When SnGe5N8 (F-43m, #216) (ε_biax = -0.8% in the (001) plane) is calculated with r2SCAN+SOC, the mean atomic volume is 10 Å³/atom. When TaWS2Se2 (P3m1) (+2% biaxial strain in the (0001) plane) is calculated with r2SCAN+D3(BJ), the mean atomic volume is 21 Å³/atom. We ran r2SCAN-L on In5N4P (R3m) and found that its mean atomic volume is 18 Å³/atom. When Nb2AuC (P63/mmc, #194) is calculated with HSE06, the mean atomic volume is 15 Å³/atom. When TiNb5N6 (P-62m) is calculated with r2SCAN+D3(BJ), the mean atomic volume is 10 Å³/atom. We ran PBEsol on CsRbCdCa2O4 (Cm) and found that its mean atomic volume is 20 Å³/atom. When Ba3SrCa2S6 (Cm) is calculated with PBEsol, the mean atomic volume is 28 Å³/atom. We ran r2SCAN on BaRh2GeAs (I4mm) (+3% biaxial strain in the (001) plane) and found that its mean atomic volume is 22 Å³/atom. We ran r2SCAN on MgZr2Rh (P4mm, #99) and found that its mean atomic volume is 20 Å³/atom. We ran PBEsol on Y2In2S (R-3m) (+2% biaxial strain in the (0001) plane) and found that its mean atomic volume is 26 Å³/atom. When zinc-blende CdSe (F-43m) (+3% uniaxial strain along [110]) is calculated with HSE06, the mean atomic volume is 29 Å³/atom. Experimentally, unstrained CdSe (P63mc) has a volume of 28.05 Å³/atom (diffraction). When L12 NbZn3 (Pm-3m) is calculated with r2SCAN, the mean atomic volume is 15 Å³/atom. Experimentally, it has a volume of 15.22 Å³/atom (diffraction).